Computed values

Task: estimate the rVV10 result for Li substituting for Ge (site 1 of 2) in ScGe2SbTe5 in P3m1 (12.5% Li).
Answer: lattice constant a 4.255 Å, lattice constant c 17.44 Å, mean distance from the doped site to its 6 nearest neighbours 3.013 Å and change in volume per atom -0.448 %

Task: estimate the PBEsol result for N at the O position (NO) (site 2 of 2) in Sr2Co2O5 in P4/mmm (5% N).
Answer: lattice constant a 5.437 Å, lattice constant c 3.648 Å, mean distance from the doped site to its 2 nearest neighbours 1.774 Å and change in volume per atom 0.354 %

Q: What does PBEsol give for a (100) film of WMoSi4 (about 8 Å thick ({001} on the underlying tetragonal axes))?
A: The lattice constant a is 3.198 Å, the lattice constant b is 6.396 Å, the mean distance to the nearest neighbour is 2.539 Å and the height between the outermost atoms is 6.328 Å.

Q: What does PBEsol give for Zn7InS8 in P3m1 (far pair)?
A: The lattice constant a is 7.667 Å, the lattice constant c is 12.67 Å and the shortest distance between the two In atoms is 5.572 Å.

Q: What does PBEsol give for Bi at the Sn position (BiSn) (next to 4 Sn) in ordered Si0.5Sn0.5 in R3m (1 in 16)?
A: The lattice constant a is 4.225 Å, the lattice constant c is 41.93 Å, the mean distance from the doped site to its 4 nearest neighbours is 2.869 Å and the change in volume per atom is 0.725 %.

Q: What does PBE give for Si2CGe in Pmc21?
A: The lattice constant a is 3.455 Å, the lattice constant b is 6.147 Å, the lattice constant c is 5.753 Å, the density is 3.827 g/cm³, the mean distance to the nearest neighbour is 2.046 Å and the shortest distance between two atoms is 1.922 Å.

Task: estimate the r2SCAN+D3(BJ) result for P at the Se position (PSe) (site 4 of 4) in ordered In0.25Ga0.75Se in P3m1 (1 in 16).
Answer: lattice constant a 3.827 Å, lattice constant c 15.83 Å, mean distance from the doped site to its 3 nearest neighbours 2.331 Å and change in volume per atom -2.120 %

Q: What does r2SCAN give for Bi at the Sn position (BiSn) in L12 Pd3Sn (1 in 8)?
A: The lattice constant a is 4.018 Å, the mean distance from the doped site to its 12 nearest neighbours is 2.878 Å and the change in volume per atom is 0.749 %.

Q: What does r2SCAN give for alumotantite (AlTaO4)?
A: The lattice constant a is 4.476 Å, the lattice constant b is 11.29 Å and the lattice constant c is 4.762 Å.
In the lab, it shows a = 4.473, b = 11.308, c = 4.775 Å (diffraction, on the paper's own axes).

Q: What does PBEsol give for P at the O position (PO) in ZnO in P42/mnm (under +3% of biaxial strain in the (001) plane, 1 in 16)?
A: The lattice constant a is 5.693 Å, the lattice constant c is 3.206 Å, the mean distance from the doped site to its 4 nearest neighbours is 2.254 Å and the change in volume per atom is 2.236 %.

Q: What does PBE give for N at the O position (NO) (site 1 of 2) in Li2TaNbO6 in R3 (1 in 24)?
A: The lattice constant a is 5.256 Å, the lattice constant c is 14.49 Å, the mean distance from the doped site to its 4 nearest neighbours is 2.175 Å and the change in volume per atom is 0.434 %.

Q: What does PBEsol give for Ba2CaOsO6 in Fm-3m (remark: not the ground state)?
A: The lattice constant a is 8.322 Å.
Measurements on it find a = 8.359 Å (diffraction).

Task: estimate the PBE result for orthorhombic ZnGeN2 in Pna21.
Answer: lattice constant a 5.518 Å, lattice constant b 6.499 Å, lattice constant c 5.254 Å, density 5.853 g/cm³, mean distance to the nearest neighbour 1.924 Å and shortest distance between two atoms 1.881 Å
Experiment gives it a = 5.467, b = 6.446, c = 5.191 Å (powder XRD, on the paper's own axes).

Q: What does r2SCAN+rVV10 give for Al at the Hf position (AlHf) in HfSnS4 in P-3m1 (1 in 4)?
A: The lattice constant a is 3.630 Å, the lattice constant c is 11.56 Å, the mean distance from the doped site to its 6 nearest neighbours is 2.452 Å and the change in volume per atom is -2.875 %.

Task: estimate the PBEsol result for Hf4CrN5 in I4/m.
Answer: lattice constant a 6.988 Å and lattice constant c 4.456 Å

Task: estimate the PBEsol result for vanadium at the Ti position (site 2 of 2) in MnFeTi2O6 in R3 (1 in 8) (remark: not the ground state; doubtful).
Answer: lattice constant a 5.050 Å, lattice constant c 13.88 Å, mean distance from the doped site to its 6 nearest neighbours 1.955 Å and change in volume per atom -0.686 %